TiSiO4 [F-43m, #216], external pressure of 1.5 GPa
functional: PBEsol
calculated band gap: 4.16 eV

19H-SiC
functional: GFN1-xTB (tight binding)
calculated band gap: 2.31 eV
expt.: SiC (4H, P63mc): band gap 3.2 eV (298 K)

VOCl, two-dimensional structure, ε_biax = +1.2% in plane
functional: LDA
calculated band gap: 0.00 eV

Mo3CrN4 [C2/m], at 15 GPa
functional: HSEsol
calculated band gap: 0.00 eV

NaMnO2 [C2/m, #12], constrained to the NaNiO2 lattice
functional: HSE06
calculated band gap: 3.12 eV

WTe2 [R3m, #160]
functional: GW (G0W0 from PBE)
calculated band gap: 1.18 eV
expt.: WTe2 (1T', 6-layer polytype): band gap 0.06 eV (quantum spin Hall monolayer on bilayer graphene/6H-SiC, scanning tunneling spectroscopy)

cubic perovskite CsCdF3 [Pm-3m], +3% biaxial strain in the (111) plane, other dimensions held
functional: HSE06@PBE
calculated band gap: 5.10 eV

Y3InN4 [R-3m, #166]
functional: B3LYP
calculated band gap: 2.37 eV

ordered KCl0.2Br0.8 [I4/mmm, #139]
functional: PBE
calculated band gap: 4.36 eV

Ru3Ir [Pmm2, #25], -1.5% (010) biaxial strain
functional: PBEsol
calculated band gap: 0.00 eV

Sn3SeTe2 [I4/mmm, #139], +5.4% shear deformation between [001] and [100]
functional: PBE
calculated band gap: 0.00 eV

BiNbO4 [Cmmm]
functional: HSE06@PBE
calculated band gap: 2.77 eV
expt.: BiNbO4 (phase not stated): band gap 3.5 eV

MnNi3F8 [P2/m, #10], -0.8% (001) biaxial strain
functional: PBEsol
calculated band gap: 0.57 eV

KBiCl4, two-dimensional structure, constrained to the AgBiCl4 lattice
functional: LDA
calculated band gap: 2.72 eV

IrRhAl2 [P4/mmm, #123]
functional: PBE
calculated band gap: 0.00 eV

α-Sn2P2O7
functional: HSE06@PBE
calculated band gap: 4.22 eV

Pb3HfZr2S9 [P3m1, #156]
functional: LDA
calculated band gap: 0.65 eV

ordered In0.75Al0.25N [P3m1, #156], constrained to the Ga3AlN4 lattice
functional: GW (G0W0 from PBE)
calculated band gap: 1.57 eV

AgCu2AuSn2 [I4mm, #107], external pressure of 4.5 GPa
functional: PBEsol
calculated band gap: 0.00 eV

ordered Ge0.75Si0.25 [R3m, #160]
functional: GW (G0W0 from PBE)
calculated band gap: 0.91 eV

YSc2AlN4 [Pmm2]
functional: PBE
calculated band gap: 0.35 eV

TiVO4 [Pnc2, #30], -3% uniaxial strain parallel to [001]
functional: r2SCAN
calculated band gap: 0.00 eV

CuAlTe2 [P3m1], -3% biaxial strain in the (0001) plane, other dimensions held
functional: AM05
calculated band gap: 0.00 eV
expt.: unstrained CuAlTe2 (I-42d): band gap 2.06 eV

TlGaPAs [I-4m2, #119]
functional: r2SCANh
calculated band gap: 0.21 eV

ZrO2 [P42/nmc], -1.6% uniaxial strain along [100]
functional: GW (G0W0 from LDA)
calculated band gap: 5.75 eV
expt.: unstrained ZrO2 (tetragonal, P42/nmc): band gap 5.8 eV

ordered PtS0.25Se1.25Te0.5 [P3m1, #156]
functional: r2SCAN
calculated band gap: 0.00 eV

Ga4AsPN2 [P-42m, #111]
functional: PBE+D3(BJ)
calculated band gap: 0.00 eV

LiSbSe2 [Fddd, #70]
functional: optB88-vdW
calculated band gap: 0.00 eV

ZrTiO4 [Cmmm], +3.6% biaxial strain in the (001) plane
functional: PBEsol
calculated band gap: 2.16 eV
expt.: unstrained ZrTiO4 (alloy, Pbcn): band gap 3.65 eV (diffuse reflectance at room temperature)

HfPtS2Se2 [P3m1, #156]
functional: HSE06
calculated band gap: 1.02 eV

Ge2Ga2O5 [P-3m1, #164]
functional: HSE06@PBE
calculated band gap: 1.35 eV

HfWN2 [P-6m2], -3% uniaxial strain along [1-100]
functional: PBEsol
calculated band gap: 0.00 eV